Computed values

Task: estimate the PET-OMAD-S (machine-learned potential) result for Hf4AgZnGa6 (C2/m, monoclinic).
Answer: enthalpy of formation -0.4 eV atom⁻¹

Q: What does DFT (PBEsol) give for a neutral In-on-Sc antisite (site 2 of 2) in YSc2InN4 (P2/m) (32-atom cell)?
A: The mean outward displacement of first-shell atoms from the defect site is 0.054 angstrom and the displacement d_max of the most displaced host atom is 0.065 angstrom.

Task: estimate the PBE+D3 result for the CdMgSTe(11-20) surface (P3m1, trigonal) (t_film = 4.3 Å).
Answer: ionization potential 5.9 eV

Q: What does LDA+U give for DyNiSb (F-43m)?
A: The net spin moment is 1.7 μB/atom.

Task: estimate the LDA (VWN) result for the (111) surface of fluorite-type CoSi2 (Fm-3m) (9.3 Å film) (remark: doubtful: it includes the strain energy of another functional's geometry).
Answer: E_surf 1.9 J/m^2

Task: estimate the DFT (PBEsol) result for an ultrathin sheet of BiSb3O4Br4 (remark: doubtful).
Answer: ionization potential 6.5 eV

Task: estimate the DFT (PBE) result for CoZnTe2 (R3m, rhombohedral).
Answer: density of states within about 0.2 eV of the Fermi energy 0.608 states/eV per atom, mean magnitude of the group velocity on the Fermi surface 3.641 10⁵ m/s, spin polarisation in the vicinity of the Fermi level -6.01 % and highest spin moment of any atom 1.370 μB

Q: What does DFT (PBE) give for a neutral N interstitial in C15 Laves phase BaPd2 (supercell of 24 atoms, under palladium-rich conditions) (remark: doubtful: it includes the strain energy of another functional's geometry)?
A: The formation energy is 1.4 eV.

Q: What does DFT (PBEsol) give for Si3Sn2Ge (Cm, monoclinic)?
A: The volume per atom is 25 Å3/atom.

Q: What does DFT (PBEsol) give for Te-site P (next to 1 Hf and 2 Pt) in a sheet of HfPtSe3Te (16.7% P substitution)?
A: The density of states within about 0.4 eV of the Fermi energy is 0.171 states/eV per atom.

Task: estimate the DFT (PBEsol) result for SnGe2Si5 (Cm, monoclinic).
Answer: enthalpy of formation 0.1 eV atom⁻¹

Task: estimate the RPBE result for Au2In3Sn (R3m, rhombohedral).
Answer: density of states within about 0.4 eV of the Fermi energy 0.361 states/eV per atom

Task: estimate the PBE+D3(BJ) result for NaLiBa2Ca4N2 (Amm2) (remark: doubtful: it includes the strain energy of another functional's geometry).
Answer: enthalpy of formation -0.4 eV atom⁻¹

Task: estimate the HSE06@PBE result for the Cd3SeS2(110) surface (Cmc21, orthorhombic) (t_film = 12.6 Å).
Answer: calculated minimum direct energy gap 2.341 eV

Task: estimate the DFT (PBE) result for Sn-site Ti in SnSiO4 (P-421m, tetragonal) (1/4 substitution) (remark: doubtful: it includes the strain energy of another functional's geometry).
Answer: substitution energy E_sub -4.2 eV

Q: What does HSE06 hybrid DFT give for a neutral Zn-on-Mg antisite (site 2 of 2) in MgZn2O3 (Cm) (36-atom cell)?
A: The calculated widest DOS gap near the Fermi level E_F is 3.019 eV and the calculated E_LUMO − E_HOMO is 3.019 eV.
Experiment gives MgZn2O3 (alloy, P63mc) a band gap of 3.99 eV (film, optical transmission).